1. hexagonal RaCa2Y6O12 (No. 174): DFT-r2SCAN V/N 14.7 Å³/atom
2. orthorhombic La2MgZn2 (No. 65): DFT-r2SCAN V/N 26.5 Å³/atom
3. KNaUF6 (P-3): r2SCAN+U V/N 14.5 Å³/atom
4. orthorhombic MoRuRhPt (No. 47): DFT-r2SCAN V/N 14.4 Å³/atom
5. trigonal PbAlTeO6 (No. 163): DFT-r2SCAN V/N 12.4 Å³/atom
6. orthorhombic HfZrRh (No. 63): DFT-r2SCAN V/N 18.9 Å³/atom
7. monoclinic Pr(SO4)(OH) (No. 14): DFT-r2SCAN V/N 11.7 Å³/atom [experiment: volume 11.55 Å³/atom (90 K, diffraction)]
8. orthorhombic Ca2Ni3 (No. 64): DFT-r2SCAN V/N 17.7 Å³/atom